Computed values

| Compound | Symmetry | Case | observed | Theory | Remark | Ionization potential (IP) [eV] |
|---|---|---|---|---|---|---|
| ordered Sn₀.₈Ge₀.₂S₀.₆Te₀.₄(010) | R3m, No. 160 | thickness t = 8.3 Å | - | r²SCAN | - | 4.72 |
| cubic F₂Sr(110) | Fm3̄m, No. 225 | thickness t = 10.2 Å | F2Sr (Fm-3m): ionisation energy = 10.96 eV (printed as work function, counted from valence band top) | WC | - | 6.15 |
| InGaSe2 | P3m1 | sheet, 1 layer | - | PBE0@PBE | doubtful | 6.83 |
| AlBN₂ | - | (11-20) film, thickness: approx. 9 Å, indexing: ordered cell, substitution: Sb for outermost Al | - | r2SCAN+rVV10 | - | 5.18 |
| monoclinic GaTe | C2/m | sheet, 2 layers | GaTe (C2/m): ionisation energy = 4.95 eV | LDA | - | 5.11 |
| BN | Fmm2, No. 42 | sheet, 1L nanosheet | - | GGA-PBE | - | 5.82 |
| NaBiF6 | Fm-3m | (001) surface, 8.6 Å film | - | r²SCAN | - | 10.57 |
| TiNI | - | sheet | - | GGA-PBEsol | - | 5.34 |
| 4H-SnS2 | P63mc | sheet, 4 layers | SnS2 (P-3m1): ionisation energy = 6.44 eV (single crystal, 300 K, slight surface contamination, possible band bending, XPS) | LDA | doubtful | 6.66 |
| ClF₃Sr₂(112̄0) | R3m, No. 160 | thickness t = 4.2 Å | - | PBE+D3(BJ) | - | 6.73 |
| 2H-SSeW | - | sheet, 2 ML | - | LDA | doubtful | 4.60 |
| CaZnF4 | I41/a | (001) surface, 11.0 Å film | - | r²SCAN | - | 8.64 |
| MgGeP2 | I-42d | (110) surface, 4.1 Å film | - | GGA-PBEsol | - | 5.64 |
| Cl₂O₂TiZn | - | chlorine-site bromine (next to 2 Ti) in a sheet, 1-in-8 replacement | - | HSE03 | doubtful | 8.24 |
| zinc-blende CdSe | F-43m | (110) surface, 6.5 Å film | CdSe (phase not stated): ionisation energy = 6.62 eV (single crystal, (110) face, 1x1 surface) | HSE06@PBE | - | 6.19 |
| Sn2GeSi | R3m | (11-20) surface, 8.5 Å film, hydrogen-capped | - | GGA-PBEsol | - | 4.50 |
| Br₂O₂W | Pmma, No. 51 | sheet, 1L nanosheet | - | rev-vdW-DF2 | - | 6.93 |
| orthorhombic GeS | Pnma, No. 62 | sheet, 2 ML | GeS (orthorhombic layered, Pnma): ionisation energy = 5.74 eV (XPS) | GGA-PBE | - | 4.91 |
| Au₂GeK₂Se₄(001) | Fddd, No. 70 | thickness t = 11.8 Å | - | r²SCAN | - | 5.16 |
| ordered Mg₀.₅Cd₀.₅S₀.₅Se₀.₅(112̄0) | P3m1, No. 156 | thickness t = 16.7 Å | - | HSE06@PBE | - | 6.84 |
| Li2ClI | R-3m | (11-20) surface, 8.0 Å film | - | RPBE | - | 5.79 |
| NiPS3 | C2/m | sheet, 1 layer | NiPS3 (C2/m): ionisation energy = 6.2 eV (UV photoelectron spectroscopy) | r2SCAN+rVV10 | not the ground state | 5.65 |
| InGaAs2 | Cm | (010) surface, 10.5 Å film | - | LDA | - | 4.97 |
| ordered WSe₁.₅Te₀.₅ | - | sheet | - | GGA-PBE | doubtful | 4.79 |